Computed values

Crystal, Space group, Case, Functional, Remark, Result, measured
FeCoO2, P3m1, -1.5% uniaxial strain along [0001], DFT (PBEsol), doubtful, stress along the uniaxial loading direction (positive for tension) -1.282 GPa, -
hexagonal Sn-Al compound SnAl, P63/mmc, -, r2SCAN+SOC, -, formation energy from the elements 0.32 eV per atom, -
hexagonal vanadium diboride, -, -, MACE-MPA-0 (machine-learned potential), without LO-TO splitting, highest phonon wavenumber at q = 0 (without LO–TO splitting) 891 1/cm, -
tetragonal sodium gold nitride (NaAu2N), P4/mmm, -, DFT (PBEsol), -, formation energy from the elements 0.35 eV per atom, -
La2NiSnO6, P21/c, spins alternating (001) planes, vdW-DF-C09, -, magnetic moment 0.00 Bohr magnetons per atom, -
tetragonal silver iodide, -, +1.5% isotropic strain within the (001) plane, PBE+D3(BJ), -, mean atomic volume 30.3 Å3/atom, unstrained AgI (P6mm): volume = 34.45 Å³/atom (diffraction)
monoclinic Cu-Al compound CuAl3, C2/m, "ε_[100] = +1.2%, uniaxial", DFT (PBEsol), -, unit-cell parameter a 9.089 angstrom; cell length b 2.788 angstrom; c 4.760 angstrom; theoretical density 4.061 g/cm³; average nearest-neighbor distance 2.659 angstrom; minimum first-shell coordination distance d_min of Cu 2.643 angstrom, -
tetragonal gold manganese antimonide (AuMnSb), I-4m2, in the CuMnSb lattice, DFT (PBE), -, average nearest-neighbor distance 2.638 angstrom; average nearest-neighbor distance at the 8-coordinate Au site 2.638 angstrom, -